With revPBE, we obtain for CdHg<sub>2</sub>SeTe<sub>2</sub> (P3m1) a computed energy band gap of 0.00 eV.

Calculations on Na3P (Fm-3m) with HSEsol yield a computed energy band gap of 1.31 eV.

With DFT-PBE, we obtain for In<sub>2</sub>MnSnTe<sub>4</sub> (I-42m) ((001)-plane biaxial strain: +0.8%) a computed energy band gap of 0.00 eV.

Calculations on Mn<sub>2</sub>VNbO<sub>6</sub> (R3) with DFT-PBE (remark: not the ground state) yield a computed energy band gap of 0.00 eV.

Calculations on NbP (niobium monophosphide) (P-6m2) ((10-10)-plane biaxial strain: -2.25%) with SCAN yield a computed energy band gap of 0.00 eV. Experimentally, unstrained NbP (I41md) has a band gap of 0 eV (a metal, no gap).

With GW (G0W0@PBEsol), we obtain for NaNbO<sub>3</sub> (sodium niobium oxide) (R3m) a computed energy band gap of 3.93 eV. In the lab, NaNbO3 (Pbcm) shows a band gap of 3.48 eV.

With B3LYP, we obtain for ScGe<sub>2</sub>SbTe<sub>5</sub> (P3m1) (ε<sub>biax</sub> = -2.4% in the (0001) plane, all other strains zero) (remark: doubtful: the step to a band edge, which was taken from another method's bands, may not hold here) a computed energy band gap of 1.07 eV.

With AM05, we obtain for Pt2GeSi (Pmn21) (-1.5% biaxial strain in the (010) plane) a computed energy band gap of 0.00 eV.

With DFT-PBEsol, we obtain for InAlO<sub>3</sub> (R32) (ε<sub>biax</sub> = +1% in the (0001) plane, all other strains zero) a computed energy band gap of 2.32 eV.

With vdW-DF, we obtain for ordered SnS<sub>1.5</sub>Se<sub>0.5</sub> (Imm2) (-1.2% [100] uniaxial strain) a computed energy band gap of 0.70 eV.

Calculations on ordered Al<sub>0.5</sub>In<sub>0.5</sub>GaS<sub>3</sub> (R3) (+3% [11-20] uniaxial strain) with PBEsol0 yield a computed energy band gap of 2.65 eV.

Calculations on GaAl<sub>2</sub>Sb<sub>3</sub> (P3m1) with DFT-PBEsol yield a computed energy band gap of 0.48 eV.